First-principles data

compound & space group & case & functional & remark & result & experiment \\
\hline
GeHf₃N & Cmcm, No. 63 & +1.6% biaxial strain in (100), no Poisson relaxation & r2SCAN & - & mean distance to the nearest neighbour 2.361 Å; shortest distance from N to its first shell of neighbours 2.242 Å; longest distance from N to its first shell of neighbours 2.297 Å & - \\
BaPRu₂Si & I4mm, No. 107 & - & PET-OMAD-S (machine-learned potential) & - & formation energy -0.79 eV per atom & - \\
Ni₃Sb & P6₃/mmc, No. 194 & - & PBEsol & - & volume 12.4 Å³ per atom & Ni3Sb (Pmmn): volume 13.02 Å³/atom (diffraction) \\
NaTlMnH6 & F-43m & - & HSE06 & not the ground state & calculated band gap 1.59 eV & - \\
Cu₄In₂Ni₅Sb & P3m1, No. 156 & - & revTPSS & doubtful: it includes the strain energy of another functional's geometry & formation energy 0.01 eV per atom & - \\
BaLi₂O₄Si & I4̄2m, No. 121 & +1% biaxial strain parallel to (100) & TASK & - & mean electron effective mass 0.79 electron masses & - \\
Li2MoF6 & P312 & - & PBEsol+SOC & - & density of states within about 0.2 eV of the Fermi level 0.829 states/eV per atom; largest spin moment on one atom 1.674 μB; largest orbital moment on one atom, in size 0.258 μB & - \\
CdCsF₆Li & P3̄1c, No. 163 & - & HSE06 & - & calculated band gap 0.00 eV & - \\
Ba₂O₁₀P₂U & C2/m, No. 12 & +1.5% biaxial strain parallel to (100) & HSE06 & - & calculated smallest direct gap 4.358 eV; energy relative to the unstrained cell 1.708 meV/atom; mean in-plane stress, positive in tension 1.127 GPa & - \\
CsAgAu2Se2 & C2/m & +1.6% biaxial strain in the (001) plane & DD-RSH-CAM & - & calculated band gap 3.39 eV & - \\
Ni7Pb & Fm-3m & - & PET-OMat-S (machine-learned potential) & - & formation energy 0.17 eV per atom & - \\
Bi₂Ge₂S₅ & - & sheet, cell parameters taken from Ge₂Bi₂Se₅ & HSE06 & - & calculated smallest direct gap 1.262 eV; hole mass (harmonic mean over directions) 1.016 m_e & - \\
Cd₃Se₂Sn₂Te₃ & C2/m, No. 12 & - & r2SCAN & - & density 6.653 g/cm³; mean distance to the nearest neighbour 2.924 Å; lattice constant a 14.09 Å; lattice constant b 4.292 Å; lattice constant c 10.49 Å; β of the conventional cell 118.6 ° & - \\
Ni8B3C & P422 & +2.4% biaxial strain in the (110) plane & HISS & - & density of states within about 0.4 eV of the Fermi level 0.320 states/eV per atom; energy relative to the unstrained cell 12.38 meV/atom; mean in-plane stress, positive in tension 9.542 GPa & - \\
CuGaHg₂SSe₃ & Cm, No. 8 & Cm ordering, 67% unlike pairs & M06-SX & - & calculated band gap 0.81 eV & - \\
F₂Xe & I4/mmm, No. 139 & - & DD-PBE0 & - & calculated smallest direct gap 7.278 eV & - \\